Calculated properties

Mo3Ir (P2/m) by optB88-vdW => calculated bandgap 0.00 eV [measured: Mo3Ir (Pm-3n): band gap 0 eV (a metal, no gap)]
Rb3NaCuI5 (Imm2) by M05 => calculated bandgap 4.00 eV
BaAlInSe2Te2 (Ama2) by vdW-DF3-opt1 => calculated bandgap 1.58 eV
Sr2Au2AsPO8 (Amm2) by DFT-HSE06 => calculated bandgap 2.80 eV
PtAgCu2 (I4/mmm) by DFT-HSE06 => calculated bandgap 0.00 eV
ordered Hf0.5Zr0.5RhSb (R3m) by GW (G₀W₀@r2SCAN) => calculated bandgap 1.72 eV
Nb4GeC2Sb (P-6m2) by DFT-r2SCAN => calculated bandgap 0.00 eV
Sc2CS (R3m), -1% biaxial strain in the (0001) plane by r2SCANh => calculated bandgap 0.96 eV
Pt3MgO6 (Cmmm) by DFT-HSE06 => calculated bandgap 1.29 eV
Rb2LiBi (Cmcm) by WC => calculated bandgap 0.43 eV
IrSb (P63/mmc), +3.6% uniaxial strain along [1-100], other dimensions held by DFT-HSE06 => calculated bandgap 0.00 eV
cubic AlN (F-43m) by sX-LDA => calculated bandgap 4.31 eV [measured: band gap 5.34 eV (zincblende)]
HfS2 (R-3m), -0.5% uniaxial strain along [0001] by DFT (LDA) => calculated bandgap 0.52 eV [measured: unstrained HfS2 (1T, CdI2-type, P-3m1): band gap 1.99 eV (300 K, optical absorption)]
NaScTe2 (R-3m) by DD-r2SCANH => calculated bandgap 1.57 eV [measured: band gap 1.2 eV (powder, optical absorption)]
Ca2TaO3 (C2/m), on the lattice of Ca2VO3 by DFT-HSE06 (remark: doubtful: a missing or small moment may come from starting with too little spin, or none) => calculated bandgap 0.00 eV
Ta2Ru (P4/mmm) by r2SCAN+SOC => calculated bandgap 0.00 eV
SrCu2 (Fd-3m), on the lattice of SrPt2 by DFT-HSE06 => calculated bandgap 0.00 eV
MgSc2HfO6 (R-3) by WC => calculated bandgap 4.65 eV
LuAuF6 (R-3), on the lattice of YAuF6 by DFT-HSE06 (remark: doubtful) => calculated bandgap 0.00 eV
Ag5Al (P4/mmm), -1.5% uniaxial strain along [100] by DFT-PBEsol => calculated bandgap 0.00 eV
Ba3Y4O9 (R3) by DFT-HSE06 => calculated bandgap 5.13 eV [measured: band gap 5.59 eV (powder, diffuse reflectance)]
LiHgBiF6 (P3), +0.5% uniaxial strain along [0001] by DFT-HSE06 => calculated bandgap 4.72 eV
MgNiPtZn (F-43m) by DFT-PBEsol => calculated bandgap 0.00 eV
Bi4As2Se3S (Cm) by PBEsol0 => calculated bandgap 1.06 eV